Computed values

The (001) surface of diamond cubic Si [Fd-3m] (8.2 Å film, hydrogen-capped) was studied in hybrid DFT (HSE06), where its theoretical smallest direct gap equals 2.183 eV. When bulk Si (Fd-3m) is measured, the smallest direct gap is 3.4 eV (300 K).
A (010) surface slab of Y3Sc2InN6 (t_film ≈ 7 Å, surface ∥ parent {110}_tet) was studied in DFT-PBEsol, where its ionization potential equals 3.37 eV.
Within DFT (LDA), the (100) surface of orthorhombic NiGe [Pnma] (5.3 Å film) is found to have a surface energy of 1.97 J/m2.
The (100) facet of NaBiSSe [Pmn2_1] (film 8.4 angstroms in thickness) was studied in PBE+D3(BJ) (remark: doubtful: it includes the strain energy of another functional's geometry), where its surface energy equals 0.47 J/m2.
Within DFT-PBE, cadmium on the zinc site (Cd_Zn) in L12 NbZn3 (site fraction 1/24) is found to have a density of states within about 0.4 eV of the Fermi level of 0.356 states/eV per atom.
CdMgZnO3 [P1] was studied in DFT (LDA) (remark: doubtful: it includes the strain energy of another functional's geometry), where its energy of mixing from CdZn2O3 and CdMg2O3 in the R3 structure equals 0.013 meV/atom.
The neutral phosphorus vacancy (V_P) (next to 3 Al and 1 In) in In2AlP3 [P3m1] (supercell size: 24 atoms) was studied in DFT (r2SCAN), where its mean outward shift of the defect site's first shell of neighbours equals -0.094 Å and its largest shift of a host atom equals 0.729 Å.
Within DFT-PBEsol, PdNi [R-3m] is found to have a density of states within about 0.2 eV of the Fermi level of 1.584 states/eV per atom, a mean Fermi velocity of 2.928 10⁵ m/s, a spin polarisation near the Fermi level of -76.44 % and a largest spin moment on one atom of 0.804 μB.
Within DFT (r2SCAN), a neutral fluorine interstitial (F_i) in LiIO3 [P3] (supercell size: 30 atoms) is found to have a largest shift of a host atom of 1.567 Å.
Within DFT (LDA), the (110) facet of chalcopyrite CuGaSe2 (film 3.9 angstroms in thickness) is found to have an ionization potential of 5.77 eV.
The (11-20) facet of PtSTe [P3m1] (film 9.6 angstroms in thickness) was studied in DFT (LDA), where its density of states within about 0.2 eV of the Fermi level equals 0.433 states/eV per atom.
Within DFT-PBE, the (001) facet of BaSiN2 [Cmce] (film 3.8 angstroms in thickness) is found to have an electron affinity of 1.48 eV.
ZrTiGe2 [R-3m] was studied in revPBE, where its theoretical band gap equals 0.00 eV.
Within DFT-PBE, iodine on the tellurium site (I_Te) (next to 1 Bi and 2 Sb) in a sheet of Bi2Sb2SeTe5 (with 10% iodine) is found to have a height between the outermost atoms of 7.543 Å, a mean distance from the doped site to its 3 nearest neighbours of 3.259 Å and a change in area per atom of 2.606 %.
F substituting for S (next to 6 Pb) in Pb2SnS2Te [P3m1] (1 in 8) was studied in DFT-PBE (remark: doubtful), where its substitution energy equals -1.63 eV.
The (11-20) facet of CuPt-ordered GaP0.5As0.5 [R3m] (film 8.0 angstroms in thickness) was studied in DFT (LDA) (remark: doubtful: it includes the strain energy of another functional's geometry), where its surface energy equals 0.88 J/m2.
Within DFT-PBE, the (110) facet of orthorhombic tridymite (SiO2) [C222_1] (film 4.4 angstroms in thickness) is found to have an electron affinity of 2.97 eV. When SiO2 (phase not stated) is measured, the electron affinity is 0.9 eV.
Within DFT-PBE, SnSiO4 [C2221] is found to have a density of 3.333 g/cm³, a mean distance to the nearest neighbour of 1.692 Å, a lattice constant a of 7.442 Å, a lattice constant b of 7.450 Å, a lattice constant c of 7.577 Å and a mean distance from Sn to its 4 nearest neighbours of 1.955 Å.
A (10-10) film of ZnS (about 10 Å thick, with Te for the outermost S) was studied in DFT (r2SCAN), where its theoretical smallest direct gap equals 1.295 eV.
The (100) facet of LaScAl2O6 [Imm2] (film 10.7 angstroms in thickness) was studied in DFT (r2SCAN) (remark: doubtful: the cells may differ in a second way, such as a distortion that only some of them made, so their differences needn't come from the stated change), where its mean distance to the nearest neighbour equals 1.950 Å, its distance between the film's outermost nuclei equals 9.635 Å and its shortest distance between two atoms equals 1.785 Å.
The (11-20) facet of NaAlSSe [R3m] (film 9.0 angstroms in thickness) was studied in DFT-PBE (remark: doubtful: it includes the strain energy of another functional's geometry), where its surface energy equals 0.37 J/m2.
The (110) facet of NbWC2 [P4/mmm] (film 8.8 angstroms in thickness) was studied in optB86b-vdW (remark: doubtful: it includes the strain energy of another functional's geometry), where its surface energy equals 1.58 J/m2.
Within DFT-PBE, the (100) facet of Mg5ZnO6 [C2/m] (film 19.2 angstroms in thickness) is found to have an electron affinity of 1.94 eV.
The (0001) facet of ordered Hf0.25Zr0.75 [P6_3/mmc] (film 10.2 angstroms in thickness) was studied in DFT-PBEsol, where its work function equals 4.33 eV.
Within PBE+D4, the (110) surface of alpha-CsCl [Pm-3m] (8.4 Å film) (remark: doubtful: it includes the strain energy of another functional's geometry) is found to have a surface energy of 0.21 J/m2.
Ce2Al2GeSi [Imm2] was studied in PBE+D3(BJ), where its theoretical band gap equals 0.00 eV.
ordered AgBr0.5Cl0.5 [P4/mmm] was studied in DFT-PBEsol, where its static dielectric constant equals 14.5.
The (010) surface of ZrPtSi2 [Pmc21] (20.8 Å film) was studied in DFT (r2SCAN), where its work function equals 3.05 eV.
Within DFT-PBEsol, wurtzite InSb [P63mc] is found to have a lattice constant a of 4.600 Å, a lattice constant c of 7.568 Å, a density of 5.666 g/cm³, a mean distance to the nearest neighbour of 2.822 Å and a shortest distance between two atoms of 2.822 Å. When InSb (F-43m) is measured, the density is 5.77 g/cm³ (300 K). When InSb (P63mc) is measured, a = 4.571, c = 7.522 Å (nanostructure, X-ray diffraction).
Within optB88-vdW, a neutral Re-on-Mo antisite (site 1 of 2) in Mo3ReS8 [Imm2] (24-atom cell) (remark: doubtful) is found to have a density of states within about 0.4 eV of the Fermi level of 0.370 states/eV per atom.
Within DFT-PBEsol, oxygen on the nitrogen site (O_N) (next to 3 Ga and 3 Sc) in ordered Sc0.6Ga0.4N [C2/m] (site fraction 1/15) is found to have a substitution energy of -2.58 eV.
The (10-11) facet of TiO2 [P3_221] (film 3.9 angstroms in thickness) was studied in DFT-PBE, where its electron affinity equals 4.73 eV. In the lab, TiO2 (rutile, P42/mnm) shows an electron affinity of 4 eV.